Calculated properties

Q: What does rSCAN give for tetragonal LuFeNS in #123 (remark: not the ground state; doubtful: it includes the strain energy of another functional's geometry)?
A: The formation energy is -0.99 eV per atom.

Q: What does PBEsol give for rhombohedral HgSnSe in #160?
A: The mean electron effective mass is 0.37 electron masses.

Task: estimate the LDA result for tetragonal Pb4As2O in #107 (remark: without LO-TO splitting).
Answer: highest zone-center phonon frequency 306 cm⁻¹

Q: What does r²SCAN give for tetragonal HfPdAg in #107?
A: The formation energy is -0.50 eV per atom.

Q: What does PBEsol give for Sn3Ge3C2 in R3m?
A: The formation energy is 0.38 eV per atom.

Q: What does PET-OMat-S (machine-learned potential) give for orthorhombic Ca2IrPdZn in #44?
A: The lowest optical phonon at the zone centre (negative if imaginary) is 101.2 cm⁻¹.

Q: What does r²SCAN give for monoclinic NiCu6 in #12 (+1.5% strain applied along the [010] axis)?
A: The lattice constant a is 8.340 Å, the lattice constant b is 2.555 Å, the lattice constant c is 7.453 Å, the density is 9.236 g/cm³, the mean distance to the nearest neighbour is 2.495 Å and the shortest distance from Ni to its first shell of neighbours is 2.488 Å.

Task: estimate the r²SCAN result for In7P5Sb2 in R3m.
Answer: formation energy -0.28 eV per atom

Q: What does r²SCAN+rVV10 give for rhombohedral BaLi4P2 in #166?
A: The mean electron effective mass is 0.45 electron masses.

Task: estimate the PBEsol+DMFT result for CrCo2Ge Heusler alloy (biaxially strained by -4.5% in the (110) plane).
Answer: largest lasting moment of a d shell in the paramagnet 2.399 μB and largest instantaneous moment of a d shell 2.908 μB

Task: estimate the PET-MAD-S 1.6+D3(BJ) (machine-learned potential) result for rhombohedral B2AsBi in #160.
Answer: volume 16.8 Å³ per atom

Q: What does PBEsol give for monoclinic ordered NaNbSe0.5S2.5 in #8?
A: The computed band gap is 0.00 eV.

Task: estimate the r²SCAN result for Zr2FeSi3 in P63/mmc.
Answer: formation energy -0.59 eV per atom

Q: What does SOGGA give for orthorhombic BaSrAu3 in #38 (external pressure of 6 GPa)?
A: The density of states within about 0.2 eV of the Fermi level is 0.460 states/eV per atom.

Task: estimate the OFR2 result for CsHgAlF6 in P312.
Answer: computed smallest direct gap 3.314 eV

Task: estimate the HSE06 result for tetragonal Sc2Sb in #129.
Answer: computed band gap 0.00 eV

Q: What does PBEsol give for rhombohedral Ce2SeH4 in #166?
A: The net magnetic moment is 0.28 μB per atom.

Q: What does SCAN give for monoclinic potassium gold(III) chloride in #15 (remark: doubtful: it includes the strain energy of another functional's geometry)?
A: The formation energy is -1.14 eV per atom.
Experiment gives KAuCl4 (P21/c) a formation enthalpy of -609 kJ/mol (isoperibol solution calorimetry).

Task: estimate the r²SCAN result for cubic MoMnIrGe in #216 (+2% strain applied along the [001] axis) (remark: doubtful).
Answer: net magnetic moment 0.52 μB per atom

Q: What does PBEsol give for CuAl2-type iron distannide (biaxially strained by -1.6% in the (001) plane)?
A: The lattice constant a is 6.331 Å, the lattice constant c is 5.300 Å, the density is 9.170 g/cm³, the mean distance to the nearest neighbour is 2.693 Å, the shortest distance from Sn to its first shell of neighbours is 2.715 Å and the longest distance from Sn to its first shell of neighbours is 3.360 Å.
Experiment gives unstrained FeSn2 (I4/mcm) a = 6.539, c = 5.325 Å (diffraction).

Q: What does HSE06 give for tetragonal ordered Ba0.5Sr0.5AgTeF in #99?
A: The computed smallest direct gap is 2.288 eV.

Task: estimate the r²SCAN+D3(BJ) result for orthorhombic GaB3N2As2 in #25.
Answer: formation energy 0.24 eV per atom

Task: estimate the PBEsol result for monoclinic CuHg2InS4 in #8 (biaxially strained by -1.2% in the (100) plane).
Answer: volume 22.7 Å³ per atom

Q: What does MACE-MPA-0 (machine-learned potential) give for rhombohedral Co4Ga3Pb in #166?
A: The volume is 13.9 Å³ per atom.